Computed values

* In3Zr9N10 [P-3m1]: r²SCAN volume per atom 14 Å^3/atom
* NiSb₂O₄ [P4₂/mbc, no. 135]: r²SCAN+U volume per atom 15 Å^3/atom; vs experiment: volume = 14.79 Å³/atom (diffraction)
* ordered Ge₀.₁₂₅Si₀.₈₇₅ [R3̄m, no. 166]: HSE06 volume per atom 20 Å^3/atom
* LuPO₄ [I4₁/a, no. 88]: r²SCAN volume per atom 10 Å^3/atom; vs experiment: LuPO4 (I41/amd): volume = 11.45 Å³/atom (diffraction)
* VNi₂Bi [I4/mmm, no. 139]: r²SCAN volume per atom 18 Å^3/atom
* CdZnSi₂As₄ [I4̄, no. 82]: r²SCAN volume per atom 23 Å^3/atom
* Ni₃Ge₂ [P6̄m2, no. 187]: r²SCAN volume per atom 13 Å^3/atom
* CH₃NH₃TlGe₂Cl₆ [P1, no. 1]: r²SCAN+rVV10 volume per atom 19 Å^3/atom
* Mg₃Be₈Al₆Ge₂N₁₆ [P3̄m1, no. 164]: r²SCAN volume per atom 9 Å^3/atom
* Cr5B4 [P42/mmc]: r²SCAN volume per atom 9 Å^3/atom
* ThAl4C4 [P2/m]: r²SCAN volume per atom 14 Å^3/atom
* NbPd2Pt [I4/mmm]: r²SCAN volume per atom 15 Å^3/atom
* MoIn₁₆Al₁₅Sb₃₁Te [Cm, no. 8]: r²SCAN+rVV10 volume per atom 32 Å^3/atom
* Ti₄₇BeGe₄₈ [Pm, no. 6]: r²SCAN volume per atom 16 Å^3/atom
* BaAg₂SiO₄ [I222, no. 23]: r²SCANh volume per atom 15 Å^3/atom
* NiGe₂ [Cmcm, no. 63]: r²SCAN volume per atom 18 Å^3/atom